Calculated properties

Q: What does DFT (r2SCAN) give for Sc₂TiNbO₇ [No. 8]?
A: The mass density is 3.843 g cm⁻³, the avg. NN distance r_NN is 1.919 angstrom, the lattice constant a is 6.303 angstrom, the b-axis lattice constant is 8.967 angstrom, the cell parameter along the c axis is 5.323 angstrom and the angle between the a and c axes of the conventional cell is 100.1 °.

Q: What does DFT (r2SCAN) give for HfAg [No. 11]?
A: The mass density is 12.06 g cm⁻³, the avg. NN distance r_NN is 2.826 angstrom, the lattice constant a is 3.169 angstrom, the b-axis lattice constant is 4.404 angstrom, the cell parameter along the c axis is 5.866 angstrom and the angle between the a and c axes of the conventional cell is 105.7 °.

Task: estimate the hybrid DFT (HSE06) result for rock salt BaO (+1.6% uniaxial strain along [001]).
Answer: mass density 5.975 g cm⁻³, avg. NN distance r_NN 2.754 angstrom, minimum first-shell distance around O 2.754 angstrom, maximum first-shell bond length around oxygen 2.810 angstrom and mean transverse strain ε_trans -0.435 %
As measured, unstrained BaO (rock salt, Fm-3m) has a density of 5.992 g/cm³ (298 K, X-ray density).

Task: estimate the DFT (r2SCAN) result for MgSn₂ [No. 189].
Answer: mass density 5.793 g cm⁻³, avg. NN distance r_NN 3.218 angstrom, lattice constant a 5.775 angstrom, cell parameter along the c axis 5.194 angstrom and Sn-site bond length averaged over the 12 nearest neighbours 3.293 angstrom

Task: estimate the DFT (r2SCAN) result for VPd₇ [No. 225].
Answer: mass density 11.14 g cm⁻³, avg. NN distance r_NN 2.758 angstrom, lattice constant a 7.800 angstrom and Pd-site bond length averaged over the 12 nearest neighbours 2.758 angstrom

Q: What does DFT (r2SCAN) give for Hf₃Ni₂Ga [No. 123]?
A: The mass density is 12.08 g cm⁻³, the avg. NN distance r_NN is 2.750 angstrom, the lattice constant a is 3.073 angstrom, the cell parameter along the c axis is 10.52 angstrom and the mean first-shell distance ⟨R⟩ for the Hf site is 2.929 angstrom.

Q: What does DFT (r2SCAN) give for LiMoOsAl [No. 216] (+2.4% biaxial strain in the (001) plane)?
A: The mass density is 9.434 g cm⁻³, the avg. NN distance r_NN is 2.636 angstrom, the minimum first-shell distance around Li is 2.636 angstrom, the maximum first-shell bond length around lithium is 2.636 angstrom and the ε_⊥ (normal to the (001) plane) is -2.401 %.

Task: estimate the DFT (r2SCAN) result for LaPtP [No. 187].
Answer: mass density 9.520 g cm⁻³, avg. NN distance r_NN 2.693 angstrom, lattice constant a 4.232 angstrom, cell parameter along the c axis 4.104 angstrom and Pt-site bond length averaged over the 3 nearest neighbours 2.444 angstrom

Task: estimate the DFT (r2SCAN) result for ScCu₄Cd [No. 216] (-1.2% biaxial strain in the (110) plane).
Answer: mass density 8.115 g cm⁻³, avg. NN distance r_NN 2.583 angstrom, minimum first-shell distance around Cu 2.439 angstrom, maximum first-shell bond length around copper 2.499 angstrom and ε_⊥ (normal to the (110) plane) 0.951 %

Q: What does DFT (r2SCAN) give for Ag2GaInO4 [P-3m1]?
A: The mass density is 7.200 g cm⁻³, the avg. NN distance r_NN is 2.079 angstrom, the lattice constant a is 3.134 angstrom, the cell parameter along the c axis is 12.59 angstrom and the In-site bond length averaged over the 6 nearest neighbours is 2.147 angstrom.

Task: estimate the DFT (r2SCAN) result for MoGeAs [P4/nmm].
Answer: mass density 8.298 g cm⁻³, avg. NN distance r_NN 2.626 angstrom, lattice constant a 3.560 angstrom, cell parameter along the c axis 7.691 angstrom and Mo-site bond length averaged over the 9 nearest neighbours 2.689 angstrom

Task: estimate the rVV10 result for Ti2SSe3 [C2/m].
Answer: mass density 4.619 g cm⁻³, avg. NN distance r_NN 2.517 angstrom, lattice constant a 13.49 angstrom, b-axis lattice constant 3.540 angstrom, cell parameter along the c axis 12.27 angstrom and angle between the a and c axes of the conventional cell 116.4 °

Q: What does DFT (r2SCAN) give for TaC [No. 63]?
A: The mass density is 13.04 g cm⁻³, the avg. NN distance r_NN is 2.183 angstrom, the lattice constant a is 3.115 angstrom, the b-axis lattice constant is 10.27 angstrom, the cell parameter along the c axis is 3.071 angstrom and the C-site bond length averaged over the 2 nearest neighbours is 2.185 angstrom.
Measurements on TaC (fcc, Fm-3m) find a density of 14.5 g/cm³.

Task: estimate the DFT (r2SCAN) result for Ti₄GeC₂S [No. 187].
Answer: mass density 5.151 g cm⁻³, avg. NN distance r_NN 2.257 angstrom, lattice constant a 3.144 angstrom, cell parameter along the c axis 12.06 angstrom and Ti-site bond length averaged over the 3 nearest neighbours 2.140 angstrom

Q: What does DFT (r2SCAN) give for TaTiC [Pmmn]?
A: The mass density is 9.936 g cm⁻³, the avg. NN distance r_NN is 2.124 angstrom, the lattice constant a is 3.064 angstrom, the b-axis lattice constant is 4.271 angstrom, the cell parameter along the c axis is 6.152 angstrom and the Ta-site bond length averaged over the 2 nearest neighbours is 2.154 angstrom.

Q: What does DFT (PBEsol) give for Y₃Si [No. 221]?
A: The mass density is 5.082 g cm⁻³, the avg. NN distance r_NN is 3.241 angstrom, the lattice constant a is 4.584 angstrom and the Si-site bond length averaged over the 12 nearest neighbours is 3.241 angstrom.

Q: What does DFT (PBEsol) give for P₂O₃ [No. 43]?
A: The mass density is 2.025 g cm⁻³, the avg. NN distance r_NN is 1.646 angstrom, the lattice constant a is 5.208 angstrom, the b-axis lattice constant is 16.59 angstrom, the cell parameter along the c axis is 8.351 angstrom and the P-site bond length averaged over the 3 nearest neighbours is 1.650 angstrom.
In the lab, P2O3 (P21/m) shows a density of 2.135 g/cm³ (294 K, dilatometry).

Q: What does DFT (r2SCAN) give for rutile TiO2 [P42/mnm]?
A: The mass density is 4.230 g cm⁻³, the avg. NN distance r_NN is 1.952 angstrom, the lattice constant a is 4.602 angstrom, the cell parameter along the c axis is 2.961 angstrom and the smallest separation between any titanium atom and another atom is 1.952 angstrom.
In the lab, TiO2 (P42/mnm) shows a density of 4.2 g/cm³ (rutile) and a = 4.593, c = 2.961 Å (rutile).

Task: estimate the r2SCAN+rVV10 result for WOI₄ [No. 2].
Answer: mass density 6.338 g cm⁻³, avg. NN distance r_NN 2.429 angstrom and mean nearest-neighbour distance of I 2.695 angstrom

Task: estimate the DFT (r2SCAN) result for TaZrC2 [P-6].
Answer: mass density 9.099 g cm⁻³, avg. NN distance r_NN 2.162 angstrom, lattice constant a 5.523 angstrom, cell parameter along the c axis 6.139 angstrom and Zr-site bond length averaged over the 6 nearest neighbours 2.352 angstrom

Q: What does DFT (r2SCAN) give for Sr3InPO3 [P63/mmc]?
A: The mass density is 3.891 g cm⁻³, the avg. NN distance r_NN is 2.330 angstrom, the lattice constant a is 6.082 angstrom, the cell parameter along the c axis is 12.16 angstrom and the In-site bond length averaged over the 3 nearest neighbours is 1.947 angstrom.

Task: estimate the HSE06+D3 result for SiTe₂ [No. 72].
Answer: mass density 4.300 g cm⁻³, avg. NN distance r_NN 2.512 angstrom, lattice constant a 6.767 angstrom, cell parameter along the c axis 6.440 angstrom and Te-site bond length averaged over the 2 nearest neighbours 2.512 angstrom
Measurements on SiTe2 (CdI2 type, P-3m1) find a density of 4.39 g/cm³ (pycnometry).

Task: estimate the DFT (r2SCAN) result for Cu3ZnGa2 [P4/mmm].
Answer: mass density 8.409 g cm⁻³, avg. NN distance r_NN 2.566 angstrom, lattice constant a 3.053 angstrom, cell parameter along the c axis 8.380 angstrom and Cu-site bond length averaged over the 8 nearest neighbours 2.571 angstrom

Task: estimate the DFT (r2SCAN) result for Pd7Cd [Fm-3m] (+1.2% uniaxial strain along [110]).
Answer: mass density 11.55 g cm⁻³, avg. NN distance r_NN 2.786 angstrom, minimum first-shell distance around Pd 2.786 angstrom, maximum first-shell bond length around palladium 2.823 angstrom and mean transverse strain ε_trans -0.446 %

Task: estimate the DFT (r2SCAN) result for ThCr2Si2-type BaRh₂As₂ [No. 139].
Answer: mass density 7.652 g cm⁻³, avg. NN distance r_NN 2.643 angstrom, lattice constant a 4.051 angstrom, cell parameter along the c axis 13.04 angstrom and Rh-site bond length averaged over the 4 nearest neighbours 2.446 angstrom
Measurements on BaRh2As2 (I4/mmm) find a = 4.053, c = 12.77 Å (tetragonal ThCr2Si2 type, single crystal X-ray diffraction).

Q: What does DFT (r2SCAN) give for Cd₂Y [No. 227]?
A: The mass density is 7.272 g cm⁻³, the avg. NN distance r_NN is 3.106 angstrom, the lattice constant a is 8.306 angstrom and the Cd-site bond length averaged over the 6 nearest neighbours is 2.937 angstrom.

Task: estimate the DFT (r2SCAN) result for LiZnAsO4 [I-4].
Answer: mass density 3.904 g cm⁻³, avg. NN distance r_NN 1.780 angstrom, lattice constant a 4.795 angstrom, cell parameter along the c axis 7.817 angstrom and As-site bond length averaged over the 4 nearest neighbours 1.701 angstrom

Task: estimate the DFT (r2SCAN) result for NaPbCl₃ [No. 6].
Answer: mass density 3.285 g cm⁻³, avg. NN distance r_NN 2.753 angstrom, lattice constant a 5.621 angstrom, b-axis lattice constant 4.370 angstrom, cell parameter along the c axis 7.352 angstrom and angle between the a and c axes of the conventional cell 109.6 °

Q: What does DFT (r2SCAN) give for Mg₂CdZn₂O₅ [No. 119]?
A: The mass density is 4.899 g cm⁻³, the avg. NN distance r_NN is 1.995 angstrom, the lattice constant a is 3.290 angstrom, the cell parameter along the c axis is 23.29 angstrom and the O-site bond length averaged over the 4 nearest neighbours is 2.018 angstrom.

Q: What does DFT (r2SCAN) give for Nb₂Co₅Ni [No. 65]?
A: The mass density is 9.200 g cm⁻³, the avg. NN distance r_NN is 2.545 angstrom, the lattice constant a is 5.125 angstrom, the b-axis lattice constant is 7.427 angstrom, the cell parameter along the c axis is 5.114 angstrom and the mean Co–neighbor distance (12 nearest neighbors) is 2.581 angstrom.

Q: What does DFT (r2SCAN) give for NaLi₃Zr₂Se₆ [No. 5]?
A: The mass density is 4.475 g cm⁻³, the avg. NN distance r_NN is 2.710 angstrom, the lattice constant a is 6.800 angstrom, the b-axis lattice constant is 11.68 angstrom, the cell parameter along the c axis is 6.909 angstrom and the angle between the a and c axes of the conventional cell is 108.8 °.

Q: What does DFT (r2SCAN) give for InB3P2Sb2 [Cmm2]?
A: The mass density is 4.950 g cm⁻³, the avg. NN distance r_NN is 2.083 angstrom, the lattice constant a is 6.422 angstrom, the b-axis lattice constant is 7.508 angstrom, the cell parameter along the c axis is 6.299 angstrom and the In-site bond length averaged over the 4 nearest neighbours is 2.727 angstrom.